First-principles data

* FeSc2Si2 in Immm: DFT-PBEsol K0 136 GPa
* InGa2As2Sb in P3m1, trigonal: DFT-r2SCAN crystal density 5.442 g/cm³, mean distance to the closest neighbouring atom 2.551 angstrom, unit cell dimension a 4.208 angstrom, c lattice constant 20.93 angstrom, average distance from the In site to its 4 nearest neighbors 2.662 angstrom
* Ni2CoTa in Amm2, orthorhombic, ε_biax = +1.5% in the (001) plane: DFT-PBEsol D(E) averaged from about 0.2 eV below to about 0.2 eV above EF 0.428 states/eV per atom, ΔE vs. the undeformed cell 7.229 meV/atom, ⟨σ∥⟩ (tension positive) 6.482 GPa
* CsDySe2 in R-3m, rhombohedral: DFT-HSE06 (remark: doubtful: the run may have ended in a false, metastable or unconverged electronic or spin state) D(E) averaged from about 0.2 eV below to about 0.2 eV above EF 0.726 states/eV per atom, spin polarization near the Fermi level -100 %
* ScSeF in C2/m, monoclinic: r2SCAN+D3(BJ) K0 79 GPa
* Ta3Ni in Pm-3n: DFT-PBEsol polycrystalline Poisson's ratio ν (Hill average) 0.296, isotropic aggregate VP 4.768 km s⁻¹, vt (polycrystal) 2.564 km s⁻¹, Debye temperature (elastic) 338.4 K
* Ti5Al2C3 in R-3m, +2% uniaxial strain along [11-20], other dimensions held: DFT-r2SCAN mean distance to the closest neighbouring atom 2.258 angstrom, smallest first-neighbour distance of carbon 2.069 angstrom, maximum first-shell C–neighbour separation r_max 2.214 angstrom
* Pt2Ta3 in I4/mmm, tetragonal: EAM (force field) (remark: doubtful: it relaxed to a cell whose proportions differ from the given one's by over 8%) elastic stiffness constant C44 78.90 GPa, polycrystalline Poisson's ratio ν (Hill average) 0.379, isotropic aggregate VP 3.810 km s⁻¹, vt (polycrystal) 1.683 km s⁻¹, Debye temperature (elastic) 218.5 K
* TlGaF6 in R-3: TASK (remark: doubtful) orientationally averaged effective hole mass (harmonic average) 2.875 m_e
* In2ZnMg in R-3m, rhombohedral: v2-sregTM (remark: doubtful: the k-mesh, or the interpolation on it, may be too coarse) D(E) averaged from about 0.2 eV below to about 0.2 eV above EF 0.322 states/eV per atom
* BiIn3Ag12 in Im-3m, cubic: TM (remark: doubtful: it includes the strain energy of another functional's geometry) ΔEf -0.03 eV atom⁻¹
* Ga2NiRh3 in P-3m1, trigonal: PBEsol+DMFT theoretical energy gap 0.00 eV
* HgCd2Mg3Se6 in P3m1, trigonal, 8 GPa: ωB97X theoretical minimum direct band gap 6.337 eV
* Mo3W5 in P4/mmm, tetragonal: DFT-HSE06 elastic stiffness constant C44 142.2 GPa, polycrystalline Poisson's ratio ν (Hill average) 0.283, isotropic aggregate VP 5.771 km s⁻¹, vt (polycrystal) 3.176 km s⁻¹, Debye temperature (elastic) 421.4 K
* NaTaO3 (sodium metatantalate) in Cmmm, orthorhombic: AM05 volume 12.8 Å3/atom; vs experimental value: NaTaO3 (Pnma): volume 11.74 Å³/atom (diffraction)
* SbAsSe4 in P-1, triclinic: PBE0 theoretical energy gap 2.19 eV
* CuYSi in P63/mmc, hexagonal: DFT-PBEsol volume 18.0 Å3/atom; vs experimental value: volume 18.49 Å³/atom (diffraction)
* VS2H in R3m, rhombohedral: DFT-r2SCAN me* 0.96 m_e
* Al3Pd4La in R-3m, rhombohedral: DFT-HSE06 D(E) averaged from about 0.2 eV below to about 0.2 eV above EF 0.380 states/eV per atom
* Cd8AuAg3Ti4 in I4/mmm, tetragonal: MACE-MPA-0 (machine-learned potential) (remark: without LO-TO splitting) maximum zone-center phonon frequency (no LO-TO splitting) 176 1/cm
* SnAg2BeSe4 in I-42m, tetragonal: PET-MAD-S 1.6 (machine-learned potential) K0 53 GPa
* Cr2Sc2CSi2 in C2/m, monoclinic, 16 GPa: SCAN+rVV10 D(E) averaged from about 0.2 eV below to about 0.2 eV above EF 0.308 states/eV per atom
* Rh4CoSi2 in R-3m: DFT-r2SCAN volume 13.4 Å3/atom
* AlSb (aluminium antimonide) in R-3m, rhombohedral, 6 GPa: PET-OMAD-S (machine-learned potential) volume 20.5 Å3/atom; vs experimental value: AlSb (F-43m) at ambient pressure: volume 28.86 Å³/atom (diffraction)